DFT results

Formula & Symmetry & System & Theory & Remark & Result & lab value \\
\hline
CoAu$_3$Ni$_3$ & Imm2 & - & HISS & - & magnetic moment 0.69 μB per atom & - \\
PNO$_2$F$_6$ & C2/m & (001) in-plane biaxial strain of -2% & MACE-MPA-0+D3(BJ) (machine-learned potential) & - & energy relative to the unstrained cell 0.533 meV/atom; mean in-plane stress, positive in tension -0.345 GPa & - \\
Sr$_{10}$N$_4$SeS$_3$ & P1 & (010) in-plane biaxial strain of -2% & PBEsol & - & volume 24.0 Å³ per atom & - \\
Fe$_7$Ge & Fm$\bar{3}$m & - & HSE06 & - & density of states within about 0.2 eV of the Fermi level 0.403 states/eV per atom; spin polarisation near the Fermi level -57.01 %; largest spin moment on one atom 3.086 μB & - \\
Rh$_5$Cu$_2$ & Immm & [001] axis strained uniaxially by +2.4% & HSE06 & - & computed band gap 0.00 eV & - \\
CoTi$_2$S$_4$ & C2/m & - & BEEF-vdW & - & formation energy -1.16 eV per atom & - \\
MnPt$_3$O$_6$ & Cmmm & - & r2SCAN & not the ground state & lattice constant a 7.142 Å; lattice constant b 10.02 Å; lattice constant c 3.187 Å; density 10.72 g/cm³; mean distance to the nearest neighbour 2.023 Å & - \\
KTaN$_2$ & Fd$\bar{3}$m & - & TPSS & - & computed band gap 1.67 eV & KTaN2 (Pbca): band gap = 2.5 eV (powder, diffuse reflectance) \\